Computed values

GeAs2Te4 (space group R-3m) (ε_[11-20] = -1%, uniaxial) was studied in r2SCAN+rVV10, where its calculated lowest direct bandgap equals 0.302 eV.
SrInAlS4 (space group P4/nbm) (constrained to the SrGaAlS4 lattice) was studied in r2SCAN+D3(BJ)-ATM, where its calculated lowest direct bandgap equals 3.566 eV.
Within HSE, wurtzite-stannite Cu2CdSiS4 ((010) plane strained biaxially by -0.75%) is found to have a calculated lowest direct bandgap of 2.424 eV, an energy relative to the unstrained structure of 0.802 meV atom⁻¹ and a half-trace of the in-plane stress tensor (compression negative) of -1.005 GPa. Measurements on unstrained Cu2CdSiS4 (Pmn21) find an optical gap of 2.52 eV (at an unstated temperature, by diffuse reflectance spectroscopy).
Within GW (G₀W₀@PBEsol), LaInS2 (space group R-3m) ((0001) plane strained biaxially by -1.5%) is found to have a calculated lowest direct bandgap of 2.743 eV.
Within DSH, Mg2AsN3 (space group Cmce) (constrained to the Mg2PN3 lattice) is found to have a calculated lowest direct bandgap of 4.601 eV.
Bi2OS2 (space group P4/nmm) ((001) plane strained biaxially by -1.5%) was studied in DD-PBE0, where its calculated lowest direct bandgap equals 1.201 eV. As measured, Bi2OS2 (P4/nmm) has an optical gap of 0.99 eV (from a Tauc plot that assumes a direct transition, at an unstated temperature, by diffuse reflectance, on a powder).
Within HSE, Be2HgZnTeSe3 (space group Cm) ((001) plane strained biaxially by -1.6%) is found to have a calculated lowest direct bandgap of 1.507 eV.
Within GGA-PBEsol, SrPb2SnTe4 (space group P4/mmm) is found to have a calculated lowest direct bandgap of 0.766 eV.
HgTa2O6 (space group P4_2/mnm) (+3% biaxial strain in (001), no Poisson relaxation) was studied in r²SCAN, where its calculated lowest direct bandgap equals 2.343 eV.
Within PBEsol+D3, SnGe2SiSe8 (space group P-4) (+1% biaxial strain in the (100) plane, other dimensions held) is found to have a calculated lowest direct bandgap of 1.740 eV.
C5H5Br5 (space group P21/c) was studied in HSE06+D3(BJ), where its calculated lowest direct bandgap equals 4.978 eV.
Within mBJ, K2NiF4-type barium orthostannate (+3% [110]/[001] shear strain) is found to have a calculated lowest direct bandgap of 4.382 eV.